First-principles data

Task: estimate the MACE-MPA-0 (machine-learned potential) result for LaMn2Ni3 (P6/mmm).
Answer: V/N 15.5 Å³ per atom

Task: estimate the r²SCAN+D3(BJ) result for trigonal tellurium (remark: without LO-TO splitting).
Answer: highest-frequency Γ mode without LO–TO splitting 138 cm-1
As measured, it has a highest zone-centre phonon of 141 cm⁻¹ (Raman at room temperature).

Task: estimate the GGA-PBEsol result for silver sulfide (Cmcm) (+2.4% biaxial strain in the (100) plane, other dimensions held) (remark: doubtful).
Answer: static dielectric constant κ 12.3
In the lab, unstrained Ag2S (P21/c) shows a static permittivity of 10 (300 K).

Task: estimate the GGA-PBEsol result for RuSe2 (Pnnm) (-1.6% uniaxial strain along [010]) (remark: doubtful).
Answer: mean electronic dielectric constant ε∞ 19.31 and directionally averaged long-wavelength refractive index 4.394

Q: What does GW (G₀W₀@PBE) give for zinc-blende ZnS?
A: The computed electronic band gap is 3.16 eV.
In experiments on ZnS (F-43m), the band gap is 3.66 eV (β).

Q: What does BLYP give for CrMoN2 (P3m1)?
A: The N(E) within ~0.2 eV of EF is 0.537 states/eV per atom.

Task: estimate the HSE06@PBE result for BaPbZr2O6 (Pmm2) (-3% biaxial strain in the (001) plane).
Answer: computed electronic band gap 4.93 eV

Task: estimate the DFT-LDA result for Ba4Bi2O (I4/mmm).
Answer: stiffness matrix element C33 70.31 GPa and stiffness matrix element C44 15.96 GPa